Computed values

crystal; symmetry; system; expt.; method; remark; result
Li₂RbAs; R3̄m, No. 166; -; -; WC; -; conduction-band effective mass 0.16 m₀
Ga₃AlN₂P₂; P3m1, No. 156; -; -; DFT (PBEsol); -; average volume per atom 15.5 A^3/atom
IrBaGe; P4/nmm, No. 129; -; -; WC; -; DOS near EF (about ±0.2 eV) 0.754 states/eV per atom
CdZn₃Mg₂S₂Se₄; P1, No. 1; biaxially strained by -4.5% in the (100) plane; -; hybrid DFT (HSE06); -; average volume per atom 22.6 A^3/atom
Au₂Cs₃Br; Immm, No. 71; at a pressure of 1 GPa; -; hybrid DFT (HSE06); -; lowest optical phonon frequency at Γ (imaginary shown as negative) 23.52 cm-1
KI₂; P1̄, No. 2; -; -; DFT (r2SCAN); -; average volume per atom 48.2 A^3/atom
SnGe₃S₄; Pm, No. 6; under biaxial strain of +2.4% in the (001) plane, other dimensions fixed; -; rVV10; -; "strain-induced change in total energy 7.188 meV per atom; mean in-plane stress (negative in compression) 1.940 GPa"
sulvanite-type NbCu₃Te₄; -; -; -; HLE17; -; theoretical bandgap energy 1.11 eV
Ag2HgGeSSe3; Cm; -; -; DFT (r2SCAN); doubtful: the gap is so narrow that the bands may be inverted; directional harmonic mean hole mass ⟨1/mh*⟩⁻¹ 0.235 m₀
Al5N2P2As; R3m; -3% uniaxial strain along [1-100], other dimensions held; -; DFT (r2SCAN); -; "DOS near EF (about ±0.2 eV) 0.041 states/eV per atom; strain-induced change in total energy 8.458 meV per atom; tension-positive uniaxial stress -5.601 GPa"
AlZnAsO; Pca2₁, No. 29; -; -; MACE-MPA-0+D3(BJ) (machine-learned potential); -; heat of formation -1.02 eV atom⁻¹
FeRuTiGe; F4̄3m, No. 216; -; -; DFT (r2SCAN); -; directional harmonic mean hole mass ⟨1/mh*⟩⁻¹ 0.256 m₀
Ga₂MgSe₄; Fd3̄m, No. 227; -; Ga2MgSe4 (defect chalcopyrite-like, tetragonal, I-4): band gap 2.96 eV (powder, 300 K, UV-Vis-NIR diffuse reflectance); evGW0@r2SCAN; -; theoretical direct band gap 1.712 eV
Sc₆SiGeC₂; Fm3̄m, No. 225; -; -; DFT-LDA; -; bulk modulus 120 GPa
Cu₂NiPt; I4/mmm, No. 139; -; -; DFT-LDA; -; "DOS near EF (about ±0.2 eV) 1.224 states/eV per atom; total energy with respect to the P4/mmm structure 5.40 meV per atom"
SnBe₂SiP₄; I4̄, No. 82; -; -; SG4; -; theoretical bandgap energy 0.72 eV
AlCu₃; Imm2, No. 44; -; -; PET-OMat-S (machine-learned potential); -; average volume per atom 12.5 A^3/atom
In₂PdMg₆; P6̄2m, No. 189; -; -; MACE-MPA-0 (machine-learned potential); -; bulk modulus 40 GPa
HfLi₂Rb₂Se₄; C222, No. 21; -; -; B3LYP+SOC; -; theoretical bandgap energy 3.93 eV
Mg2HgZnS4; I-42m; -; -; DFT (r2SCAN); -; conduction-band effective mass 0.22 m₀
RhTa₅; Cmmm, No. 65; -; -; hybrid DFT (HSE06); -; theoretical bandgap energy 0.00 eV
GeTiS₂Se₂; P3m1, No. 156; -; -; r2SCAN-L; doubtful: it includes the strain energy of another functional's geometry; heat of formation -0.77 eV atom⁻¹
MgRb₄P₂; R3̄m, No. 166; in the Rb₄CdP₂ lattice; -; DFT (PBEsol); without LO-TO splitting; ω_max(Γ) 465 cm-1
VMoSe₂Te₂; P3m1, No. 156; -; -; DFT (PBEsol); -; "DOS near EF (about ±0.2 eV) 0.203 states/eV per atom; spin polarisation in the vicinity of the Fermi level -50.90 %; maximum site-projected spin moment 1.018 μ_B"
MnPtCaSi₂; I4̄m2, No. 119; -; -; PBEsol+DMFT; -; "largest screened d-shell local moment in the paramagnetic phase 2.551 μ_B; max. instantaneous d moment 2.977 μ_B"
GaYMgO₄; Imma, No. 74; -; -; PET-OMAD-S (machine-learned potential); -; "arithmetic mean of the Voigt and Reuss shear moduli 74.65 GPa; VRH Young's modulus 192.3 GPa; Poisson's ratio from the Hill-averaged bulk and shear moduli 0.288; vL (polycrystal) 7.169 km/s; polycrystalline transverse sound velocity 3.910 km/s; Debye temperature from elastic constants 567.2 K"
AlGa₃In₃As₇; R3m, No. 160; -; -; r2SCAN+D3(BJ)-ATM; -; theoretical direct band gap 0.339 eV
Ru4CuPtAl6; C2/m; -; -; DFT (PBEsol); -; "vL (polycrystal) 6.481 km/s; polycrystalline transverse sound velocity 3.709 km/s; Debye temperature from elastic constants 519.0 K"
SrBa₃Si₂S₈; C2, No. 5; -; -; DFT (PBEsol); -; static dielectric constant ε0 10.9
Sn₂CdMgSb₄; I4̄, No. 82; -; -; hybrid DFT (HSE06); -; average volume per atom 34.8 A^3/atom
TiSi; Fm3̄m, No. 225; -; -; DFT (r2SCAN); -; "DOS near EF (about ±0.4 eV) 0.306 states/eV per atom; largest normal-mode wavenumber at the simulation cell's Brillouin-zone center 399.4 cm-1"
Al₂Ga₂N₃P; Cmm2, No. 35; biaxially strained by +1.5% in the (001) plane; -; DFT (PBEsol); -; lowest optical phonon frequency at Γ (imaginary shown as negative) 147.4 cm-1